DFT results

GGA-PBEsol run on PdIn2 [I4/mcm] finished: lowest optical phonon at the zone centre (negative if imaginary) = 78.34 cm⁻¹
BEEF-vdW run on MnGaP2O8 [C2] (remark: doubtful) finished: hole mass (harmonic mean over directions) = 3.870 m_e
HSE run on BaSrTe2 [R-3m] (remark: without LO-TO splitting) finished: highest zone-center phonon frequency = 133 cm-1
GGA-PBEsol run on Hf5FeS6 [P-31m] (remark: not the ground state) finished: formation energy = -1.32 eV/atom
GGA-PBEsol run on CsRb2SbF6 [R3] finished: formation energy = -2.61 eV/atom
HSE run on La2Cu [P-3m1] (remark: without LO-TO splitting) finished: highest zone-center phonon frequency = 127 cm-1
r²SCAN run on CuSbSiTe4 [I-4] finished: lowest optical phonon at the zone centre (negative if imaginary) = 37.91 cm⁻¹
MS1 run on tetrataenite (NiFe) finished: net magnetic moment = 1.71 μB/atom; vs experiment: NiFe (alloy, Fm-3m): saturation moment per atom 1.64 μB (magnetic induction)
r2SCAN+D3(BJ) run on ScBiSb2Se2Te4 [Pm] finished: volume = 30.9 Å³/atom
GGA-PBEsol run on BaAs2 [P21/m], same cell size and shape as CaAs2 (remark: without LO-TO splitting) finished: highest zone-center phonon frequency = 260 cm-1
optB88-vdW run on In5Al3As8 [R3m] (remark: doubtful: it includes the strain energy of another functional's geometry) finished: formation energy = -0.33 eV/atom
rVV10 run on Hf2PtS4Se2 [P3m1] finished: calculated smallest direct gap = 1.014 eV
HSE run on CdAlSbTe [R3m], same cell size and shape as ZnAlSbTe finished: calculated band gap = 2.15 eV
CAM-B3LYP run on Li2NaInCl6 [R3], -0.8% (10-10) biaxial strain finished: calculated smallest direct gap = 8.119 eV, energy relative to the unstrained cell = 0.377 meV/atom, mean in-plane stress, positive in tension = -0.340 GPa
r²SCAN run on Sr2IrCd [Cm], +2.25% (001) biaxial strain finished: density of states within about 0.2 eV of the Fermi level = 0.683 states/eV per atom, mean Fermi velocity = 4.184 10⁵ m/s, energy relative to the unstrained cell = 11.56 meV/atom, mean in-plane stress, positive in tension = 2.188 GPa
r²SCAN run on D022 TiAl3 [I4/mmm] finished: calculated band gap = 0.00 eV; vs experiment: TiAl3 (phase not stated): band gap 0 eV (metallic, no gap)
r²SCAN run on WTiN [C2/m] finished: calculated band gap = 0.00 eV
HSE run on ZrTiW4Mo6 [C2/m] finished: formation energy = -0.03 eV/atom
r²SCAN run on delafossite AgAlO2 [R-3m], +1.6% biaxial strain in the (0001) plane finished: lattice constant a = 2.925 Å, lattice constant c = 18.30 Å, density = 6.128 g/cm³, mean distance to the nearest neighbour = 1.978 Å, shortest distance from O to its first shell of neighbours = 1.934 Å, longest distance from O to its first shell of neighbours = 2.108 Å; vs experiment: unstrained AgAlO2 (3-layer polytype, R-3m): a = 2.887, c = 18.316 Å (powder XRD)
AM05 run on Pt5Ag3 [Cmmm] finished: density of states within about 0.2 eV of the Fermi level = 0.872 states/eV per atom
r²SCAN run on MgZn4Se3Te2 [Cm] finished: static dielectric constant = 9.4
HSE run on AgPt3 [Pmmm], on the lattice of RhPt3 finished: density of states within about 0.2 eV of the Fermi level = 0.732 states/eV per atom, mean Fermi velocity = 5.109 10⁵ m/s
GGA-PBEsol run on Cs2PoBrCl5 [I4mm], +2% (100) biaxial strain finished: volume = 34.2 Å³/atom
HSE run on MnPd3O6 [Cmmm] finished: net magnetic moment = 0.50 μB/atom